Within PBEsol+D3(BJ)-ATM, tetragonal Cd₄SSe₂Te (P4̄m2) (at 2 GPa) is found to have an average volume per atom of 26.9 Å^3/atom.

Within DFT-r2SCAN, cubic ordered Ge₂.₅Si₀.₅N₄ (F4̄3m) (-0.75% biaxial strain in the (111) plane) is found to have an average volume per atom of 9.5 Å^3/atom.

monoclinic In₃SiCN₃ (Pm) was studied in DFT-PBEsol, where its average volume per atom equals 13.8 Å^3/atom.

Within DFT (LDA), rhombohedral CaTiN₂ (R3̄m) is found to have an average volume per atom of 11.0 Å^3/atom. In the lab, CaTiN2 (Pmmn) shows a volume of 13.41 Å³/atom (293 K, diffraction).

Within DFT (LDA), orthorhombic GaAl₂As₂Sb (Imm2) (+3.6% biaxial strain in the (010) plane) is found to have an average volume per atom of 25.4 Å^3/atom.

α-NaFeO2-type SrHfN2 (R-3m) (+2% biaxial strain in the (0001) plane) was studied in DFT (LDA), where its average volume per atom equals 14.1 Å^3/atom.

monoclinic CsAgAlF₆ (C2) was studied in r2SCAN+SOC, where its average volume per atom equals 18.5 Å^3/atom. As measured, CsAgAlF6 (Pnma) has a volume of 15.37 Å³/atom (diffraction).

GeS2 (P63mc) was studied in r2SCAN+D3(BJ), where its average volume per atom equals 19.7 Å^3/atom. As measured, GeS2 (I-42d) has a volume of 22.88 Å³/atom (diffraction).